First-principles data

r²SCAN gives BaCd2 in Imma an a-axis lattice constant of 5.279 angstrom, a b-axis lattice constant of 8.486 angstrom and a lattice constant c of 8.528 angstrom. GGA-PBEsol predicts that RuCu3Al8 in Pm-3m has a DOS within ~0.4 eV of E_F of 0.388 states/eV per atom. B1WC gives a Co-on-In substitution (CoIn) in B1 indium nitride (site fraction 1/16) a theoretical largest gap near E_F of 1.087 eV and a theoretical energy separation between the highest filled and lowest empty states of 1.087 eV. Measurements on undoped InN (phase not stated) find a band gap of 0.7 eV (typical value). vdW-DF-cx predicts that an Au-on-In substitution (AuIn) in tetragonal silver indium sulfide (site fraction 1/8) (remark: doubtful: it includes the strain energy of another functional's geometry) has a substitution energy E_sub of 2.87 eV. PET-OMat-S (machine-learned potential) gives ordered Rb0.5K0.5N3 in I422, tetragonal a transverse wave speed c_T in a polycrystalline solid of 1.997 km/s and a Debye temperature Θ_D from the average sound velocity of 249.9 K. DFT-LDA predicts that Zr2BTe (11-20) in P63/mmc, hexagonal (9.0-Å-thick slab) has a DOS within ~0.2 eV of E_F of 0.509 states/eV per atom. r²SCAN gives neutral Hf on the Nb site (HfNb) (site 1 of 3) in Hf2Ti3Nb3C4 in P3m1, trigonal (48 atoms per supercell) a DOS within ~0.4 eV of E_F of 0.610 states/eV per atom. MACE-MPA-0+D3(BJ) (machine-learned potential) predicts that a neutral Ga-site vacancy (VGa) (4-fold site) in ScInGa2O6 in Cm, monoclinic (30-atom supercell, referenced to the pure elements) has a ΔE_f of 9.12 eV. HISS predicts that a Fe-on-Pd substitution (FePd) in Pd2In3 in P-3m1, trigonal (site fraction 1/12) has a degree of spin polarisation around E_F of 4.52 %, a M_tot per cell of 2.717 μB and a largest single-site spin moment (m_max) of 2.959 μB. r2SCAN+SOC predicts that HfNb2B4 in Immm has a volume of 10.7 Å³ per atom. WC gives neutral Te on the Sc site (TeSc) (site 2 of 2) in Sc6As5Te in C2/m, monoclinic (36-atom supercell, referenced to the pure elements) (remark: doubtful: it includes the strain energy of another functional's geometry) a ΔE_f of 5.05 eV. HSE predicts that LaCrF6 in Fm-3m, cubic has an a-axis lattice constant of 8.469 angstrom, a volumetric mass density of 3.334 g/cm^3, an avg. NN distance r_NN of 1.960 angstrom and a nearest-neighbor distance averaged over F atoms of 1.908 angstrom. HSE predicts that a (100)-cut slab of LaVO3 (lanthanum vanadite) (about 8 Å thick, with selenium in place of the outermost oxygen) (remark: doubtful) has an electron affinity χ of 4.79 eV. PBEsol+DMFT gives a Mn-on-Co substitution (MnCo) in CaCoSb2 in P4/nmm, tetragonal (site fraction 1/8) a largest screened d-shell local moment in the paramagnetic phase of 3.391 μB and a largest instantaneous d-shell magnetic moment of 3.563 μB. PET-OMat-S (machine-learned potential) gives a P-on-Se substitution (PSe) (site 2 of 4) in FeSb2Se4 in P-1, triclinic (site fraction 1/16) (remark: not the ground state; doubtful: it relaxed to a cell whose proportions differ from the given one's by over 8%) a substitution energy E_sub of 0.52 eV. r2SCAN+rVV10 predicts that WMo3Fe8 in P3m1 has a DOS within ~0.4 eV of E_F of 0.788 states/eV per atom, a degree of spin polarisation around E_F of -6.28 % and a largest single-site spin moment (m_max) of 2.736 μB. HSE predicts that a neutral Ti vacancy (next to 3 N and 1 O) in Ti8N4O in P-4m2 (26-atom cell, from the pure elements) (remark: doubtful: it includes the strain energy of another functional's geometry) has a ΔE_f of 2.68 eV. vdW-DF-cx gives Au5Ga2SnPb in Cm, monoclinic a DOS within ~0.4 eV of E_F of 0.349 states/eV per atom. HSE gives the (010) surface of La6SbBi5 in C2/m (13.9 Å film) (remark: doubtful: it includes the strain energy of another functional's geometry) a specific surface energy of 0.92 J m-2. GGA-PBEsol gives an As-on-N substitution (AsN) in La3AlN in R-3m, rhombohedral (site fraction 1/7) a DOS within ~0.4 eV of E_F of 0.621 states/eV per atom. HSE predicts that TiVO4 (001) in C2/m, monoclinic (18.5-Å-thick slab) has a theoretical energy band gap of 2.09 eV. HSE gives an In-on-Sr substitution (InSr) (12-fold site) in n = 2 Ruddlesden–Popper Sr3Ti2O7 (site fraction 1/6) (remark: doubtful) a M_tot per cell of 0.500 μB and a largest single-site spin moment (m_max) of 0.244 μB. HSE predicts that a Br-on-I substitution (BrI) (3-fold site) in RbBeI3 in C2/m, monoclinic (site fraction 1/18) has an a-axis lattice constant of 12.89 angstrom, a b-axis lattice constant of 10.20 angstrom, a lattice constant c of 6.289 angstrom, a ⟨d⟩ from the doped site to its 2 NNs of 2.220 angstrom and a change in cell volume per atom of -0.747 %. v2-sregTM gives YMn2Ge2 in Fmmm, orthorhombic a DOS within ~0.4 eV of E_F of 0.524 states/eV per atom, a degree of spin polarisation around E_F of -22.42 % and a largest single-site spin moment (m_max) of 2.166 μB. In experiments on YMn2Ge2 (I4/mmm), the ordered moment is 2.23 μB (for Mn, 2 K, neutron powder diffraction).